formula, symmetry, system, theory, remark, result, measured
Li2SrCrO4, "I-42m, #121", -, OFR2, -, volume 12 Å³/atom, -
CsLi2Cl3, "P-4m2, #115", same cell size and shape as CsLi2Br3, r2SCAN, -, calculated band gap 5.6 eV, -
Zr2TaCu3, "P4/mmm, #123", -, EAM (force field), without LO-TO splitting, top optical phonon 219 cm-1, -
Pd10InHgSe2, "I4/mmm, #139", +1% isotropic strain within the (001) plane, PET-MAD-S 1.6 (machine-learned potential), -, "energy relative to the unstrained cell 1.268 meV/atom; mean in-plane stress, positive in tension 1.227 GPa", -
N-Nb2O5, C2/m, +1.5% biaxial strain in the (100) plane, PET-OMAD-S (machine-learned potential), -, volume 14 Å³/atom, unstrained Nb2O5 (C2/c): volume 11.91 Å³/atom (diffraction)
CaAg2SnSSe3, P1, -, HSE06, -, calculated band gap 0.9 eV, -
(benzene)tricarbonylchromium, "P2_1/m, #11", pressurized to 3 GPa, HSE06+D3, -, calculated band gap 4.2 eV, -
SrRu2O6, P-31m, +1.5% biaxial strain in the (11-20) plane, r2SCAN, -, strain normal to the (11-20) plane -1.413 %, -